Crystal & Space group & Method & Volume [Å³ per atom] & measured \\
\hline
BaZn(CO3)F2 & P63/m & r2SCAN meta-GGA & 12.5 & volume = 12.56 Å³/atom (diffraction) \\